First-principles data

Formula  Space group  Theory  Remark  Enthalpy of formation [eV per atom]  observed
trigonal Pd2In3  P-3m1, #164  r2SCAN  doubtful: it includes the strain energy of another functional's geometry  -0.55  formation enthalpy = -276.2 kJ/mol, or -0.5726 eV/atom (powder, 320 K, liquid-tin solution calorimetry)